First-principles data

[LDA (VWN)] TaSnSe4 [P-6m2]: D(E) averaged from about 0.2 eV below to about 0.2 eV above E_F = 0.538 states/eV per atom
[r2SCAN+rVV10] nickel sulphide [P6_3/mmc], in the unit cell of NiSe: D(E) averaged from about 0.2 eV below to about 0.2 eV above E_F = 0.832 states/eV per atom, mean Fermi velocity ⟨v_F⟩ = 2.396 10⁵ m/s, spin polarization near the Fermi level = -4.61 %, largest local spin magnetic moment μ_spin = 1.262 μ_B; vs expt.: unstrained NiS (P63/mmc): ordered moment 1.45 μB (powder, for Ni, 4.2 K, neutron diffraction)
[PBE+D3(BJ)] NaGaSeTe [P-6m2], in the unit cell of InGaSeTe: D(E) averaged from about 0.2 eV below to about 0.2 eV above E_F = 0.817 states/eV per atom
[LDA] BaNi2PbSi [I4mm]: D(E) averaged from about 0.2 eV below to about 0.2 eV above E_F = 0.667 states/eV per atom